DFT results

Q: What does HSE06 give for CuSbSF2 in #63?
A: The theoretical band gap is 3.1 eV.

Q: What does TM give for the (11-20) facet of ordered Rb2Se0.5Te0.5 in #166 (5.8 Å thick film)?
A: The theoretical band gap is 1.7 eV.

Task: estimate the BEEF-vdW result for La8Au6LiCu in Fmm2.
Answer: theoretical band gap 0.0 eV

Task: estimate the r²SCAN result for W2Si in P-31m.
Answer: theoretical band gap 0.0 eV

Task: estimate the vdW-DF3-opt2 result for the (100) surface of Ga4AlN3P2 in C2 (7.7 Å film) (remark: doubtful: the cells may differ in a second way, such as a distortion that only some of them made, so their differences needn't come from the stated change).
Answer: theoretical band gap 0.7 eV

Experiment gives Bi2GeO5 (orthorhombic, Cmc21) an optical gap of 3.35 eV (powder, nanostructure, from absorption edge near 370 nm, nanosheet microflowers, UV-vis diffuse reflectance).
Q: What does SCAN give for Bi2GeO5 in #36?
A: The theoretical band gap is 2.8 eV.

Q: What does HSE06+D3 give for an atomically thin sheet of InBr3 in #12 (3 monolayers)?
A: The theoretical band gap is 4.0 eV.

Task: estimate the PBEsol result for the (100) facet of ordered Cd0.4Hg0.4Zn0.2Te in #119 (6.8 Å thick film).
Answer: theoretical band gap 1.0 eV

Q: What does HSE06 give for K2Rb3AuO2Te in #25?
A: The theoretical band gap is 2.4 eV.

Q: What does HSE06 give for La3P2 in #166?
A: The theoretical band gap is 0.0 eV.

Q: What does r²SCAN give for the (100) facet of TiCoPtGa in #119 (3.9 Å thick film)?
A: The theoretical band gap is 0.0 eV.

Task: estimate the N12-SX result for BaMgSnAs2 in #36.
Answer: theoretical band gap 0.0 eV

Task: estimate the HSE06 result for the (110) facet of Ta2NbWC4 in #99 (11.1 Å thick film).
Answer: theoretical band gap 0.0 eV

Task: estimate the r²SCAN result for the (100) facet of BeZn3Te4 in #121 (6.0 Å thick film).
Answer: theoretical band gap 0.9 eV

Q: What does HISS give for the (100) facet of Ni5Ge in #12 (3.7 Å thick film)?
A: The theoretical band gap is 0.0 eV.

Q: What does N12-SX give for an atomically thin sheet of CdSn2S3 in #44 (1L nanosheet)?
A: The theoretical band gap is 1.8 eV.

Task: estimate the HSE06 result for Cr3Fe3GeAs2 in #189.
Answer: theoretical band gap 0.0 eV

Q: What does HSE06 give for Y6Bi5Te in #12?
A: The theoretical band gap is 0.0 eV.

Task: estimate the HSE06 result for Sc2Ga3AlN6 in #12.
Answer: theoretical band gap 2.9 eV

Q: What does r²SCAN give for the (110) facet of Hf2TaAu in #123 (9.5 Å thick film)?
A: The theoretical band gap is 0.0 eV.

Q: What does HSE06 give for a (100) film of ZrCoBC (about 10 Å thick (on the ordered crystal's own axes))?
A: The theoretical band gap is 0.0 eV.

Q: What does r²SCAN give for the (110) facet of RuPt in #129 (3.8 Å thick film)?
A: The theoretical band gap is 0.0 eV.

Task: estimate the HSEsol result for MnZnF4 in #14 (remark: not the ground state).
Answer: theoretical band gap 3.4 eV

Task: estimate the r2SCAN+rVV10 result for an atomically thin sheet of MnNiS4 in #12 (2 monolayers).
Answer: theoretical band gap 0.0 eV

As measured, bulk PbSe0.5Te0.5 (alloy, Fm-3m) has a band gap of 0.3 eV (300 K, optical gap).
Q: What does HISS give for the (100) facet of ordered PbSe0.5Te0.5 in #31 (9.1 Å thick film)?
A: The theoretical band gap is 1.4 eV.

Q: What does PBEsol give for BaCu2PdO4 in Ama2?
A: The theoretical band gap is 0.0 eV.

Q: What does vdW-DF3-opt2 give for the (11-20) facet of IrPd5 in #187 (5.5 Å thick film)?
A: The theoretical band gap is 0.0 eV.

Q: What does HISS give for the (010) facet of La2NiRuO6 in #14 (8.5 Å thick film)?
A: The theoretical band gap is 2.8 eV.

Experimentally, CdSe (F-43m) has a band gap of 1.7 eV (sphalerite, 300 K, direct).
Q: What does HSE06@PBE give for zinc-blende CdSe?
A: The theoretical band gap is 1.4 eV.

Task: estimate the SG4 result for the (010) facet of AgCuNiSn in #40 (8.9 Å thick film).
Answer: theoretical band gap 0.0 eV

Q: What does HSE06 give for W4Pt5Cu in P4/mmm?
A: The theoretical band gap is 0.0 eV.

Q: What does r²SCAN give for the (100) facet of ordered CdS0.2Se0.8 in #82 (19.1 Å thick film)?
A: The theoretical band gap is 0.8 eV.